{"compound": "SrGe2I6", "space_group": "C2/m", "system": "sheet, 2 layers", "method": "vdW-DF2", "calculated energy band gap [eV]": 2.36}
{"compound": "SeSr₆Te₅", "space_group": "C2/m", "system": "I_Te (site 1 of 3), 1 in every 15 substituted", "method": "r2SCAN+D3(BJ)", "remark": "doubtful", "energy of substitution [eV]": 0.58}
{"compound": "AuGa₅Ti₆", "space_group": "Immm", "method": "HISS", "calculated energy band gap [eV]": 0.00}
{"compound": "Ca2MgAu4Ga3", "space_group": "P-4m2", "system": "Li substituting for Au (site 1 of 3), 1 in 16", "method": "HSE06", "mean density of states in a window of roughly ±0.4 eV centred on EF [states/eV per atom]": 0.400}
{"compound": "Cu2ZnSiO4", "space_group": "C2/m", "system": "F substituting for O (4-fold site), 1 in 16", "method": "AM05", "remark": "doubtful: it includes the strain energy of another functional's geometry", "energy of substitution [eV]": 0.95}
{"compound": "corundum-type gallium sesquioxide", "measured": "band gap = 5.1 eV (α, corundum)", "method": "DD-RSH-CAM", "calculated largest gap near EF [eV]": 6.104, "calculated energy of the lowest unoccupied state relative to the highest occupied state [eV]": 6.104}
{"compound": "ScHfZr2N", "space_group": "P2/m", "system": "Bi substituting for Sc, 1 in 6", "method": "HSE06", "remark": "doubtful: the cells may differ in a second way, such as a distortion that only some of them made, so their differences needn't come from the stated change", "energy of substitution [eV]": -0.48}
{"compound": "Br₆Mn₂Pb", "space_group": "C2/m", "system": "2D sheet, 2-layer slab", "method": "r2SCAN+rVV10", "remark": "doubtful", "hole eff. mass (directional harmonic avg.) [m₀]": 0.854}
{"compound": "inverse Heusler CoFe₂Si", "measured": "saturation moment per atom = 1.3 μB (polycrystal, 1.8 K, SQUID magnetometry)", "method": "HISS", "net spin moment [μB per atom]": 1.52}
{"compound": "Cd₃MgS₆Zn₂", "space_group": "P31m", "method": "HSE06", "calculated energy band gap [eV]": 2.72}
{"compound": "Hf₂NiSi₃", "space_group": "Fmmm", "system": "Sn_Si (site 1 of 2), 1 in every 18 substituted", "method": "PBEsol", "energy of substitution [eV]": 2.16}
{"compound": "H₄PtSr₂", "space_group": "I4/mmm", "method": "PBE0", "calculated largest gap near EF [eV]": 1.997, "calculated energy of the lowest unoccupied state relative to the highest occupied state [eV]": 1.997}
{"compound": "Cr₃P₃TaTi₂", "space_group": "Amm2", "method": "HSE06", "V/N [A^3/atom]": 12.6}
{"compound": "AlAsGa₂N₂", "space_group": "Pm", "system": "neutral As_Ga (site 1 of 4), 24-site supercell, all Δμ = 0 relative to the elemental phases", "method": "rev-vdW-DF2", "remark": "doubtful: it includes the strain energy of another functional's geometry", "defect formation energy [eV]": 2.72}
{"compound": "chalcopyrite zinc silicon diphosphide", "system": "Ni_Zn, 1 in every 8 substituted", "measured": "ZnSiP2 (chalcopyrite, I-42d): band gap = 2.1 eV (earlier experiments on single crystals)", "method": "r2SCAN", "remark": "doubtful: the moment doesn't fit the electron count, so bands are partly filled on this k-mesh", "calculated largest gap near EF [eV]": 0.769, "calculated energy of the lowest unoccupied state relative to the highest occupied state [eV]": 0.000}
{"compound": "F₅LaMn", "space_group": "C2/c", "system": "neutral v_F (next to 1 Mn), supercell of 28 atoms", "method": "PBEsol+DMFT", "remark": "not the ground state", "max. long-lived d moment (PM state) [μB]": 4.918, "max. instantaneous d moment [μB]": 4.926}